[PBE0] Ag2MoO4 (space group Fd-3m), on the r2SCAN structure: theoretical bandgap energy = 4.33 eV [experimental value: optical gap = 3.38 eV (the highest of five samples, the lowest being 3.30 eV, at an unstated temperature, by diffuse reflectance, on a powder)]
[r2SCAN+rVV10] thallium selenoiodide (Tl6SeI4) (space group P4/mnc, no. 128): theoretical bandgap energy = 1.67 eV [experimental value: band gap = 1.86 eV]